Simulation summary

- VPbO₂S [P4/mmm, No. 123], 9 GPa: r²SCAN net moment 0.21 μB/atom
- CoHg₂F₆ [Pnnm, No. 58]: PBE+U net moment 0.33 μB/atom
- VWSe2Te2 [P3m1]: rev-vdW-DF2 net moment 0.14 μB/atom
- YDy [P-6m2, No. 187]: SCAN net moment 2.98 μB/atom
- CuNiCo [P3m1, No. 156], ε = -2.4% along [11-20], all other strain components zero: PBE net moment 0.72 μB/atom
- NiCo₂Fe₃ [P2/m, No. 10], (100)-plane biaxial strain: +1%: LDA net moment 2.06 μB/atom
- V₃MnAg₂O₈ [R3m, No. 160]: LAK (remark: not the ground state) net moment 0.57 μB/atom
- Mn₂GeMoO₇ [Cm, No. 8], (001)-plane biaxial strain: -3%: PBE+U net moment 0.91 μB/atom
- AlAuMn₂ [Pmmm, No. 47], (001)-plane biaxial strain: +1.5%: LDA net moment 1.42 μB/atom
- Bi₂MnSe₂Te₂, 2D sheet: HSE06 net moment 0.71 μB/atom
- CeEu₃O₄ [Amm2, No. 38], 15 GPa: HSE06 net moment 2.87 μB/atom
- NiPd [R-3m, No. 166], (0001)-plane biaxial strain: +1.5%: AM05 net moment 0.51 μB/atom
- Co₃Fe [P4/mmm, No. 123], (100)-plane biaxial strain: +2%: PBE net moment 1.91 μB/atom
- Cu2Sb-type Mn₂Sb: LDA net moment 0.00 μB/atom; vs measured: net moment = 0.58 μB/atom (roughly, on a bulk sample)
- VTiO₄ [I-4m2, No. 119], F₂₂₂ starting geometry: HSE06 net moment 0.17 μB/atom
- NaTiNBr [R3m]: SCAN net moment 0.25 μB/atom